Formula  Space group  Case  Method  Result  lab value
Bi2OS2  Cmc21  neutral S vacancy (3-fold site), 30-atom cell  HSE06  calculated largest eigenvalue gap in the neighborhood of the Fermi level 1.402 eV; calculated E_LUMO − E_HOMO 1.402 eV  Bi2OS2 (P4/nmm): optical gap 0.99 eV (from a Tauc plot that assumes a direct transition, at an unstated temperature, by diffuse reflectance, on a powder)
SrS3  #41  (100) slab, 16.9 Å thick film  LDA  calculated E_g 0.99 eV  -
In6P5As  #5  (100) slab, 6.3 Å thick film  HSE06  electron affinity χ 4.37 eV  -
VRh4Pt4  #139  (100) slab, 8.1 Å thick film  r2SCAN  near-Fermi-level density of states (DOS, window half-width ≈ 0.2 eV) 1.101 states/eV per atom  -